formula; case; method; volume [Å^3/atom]; lab value
zinc-blende ZnTe; (001) biaxial strain, ε = +1%; DFT-PBEsol; 28.0; unstrained ZnTe (F-43m): volume = 28.08 Å³/atom (diffraction)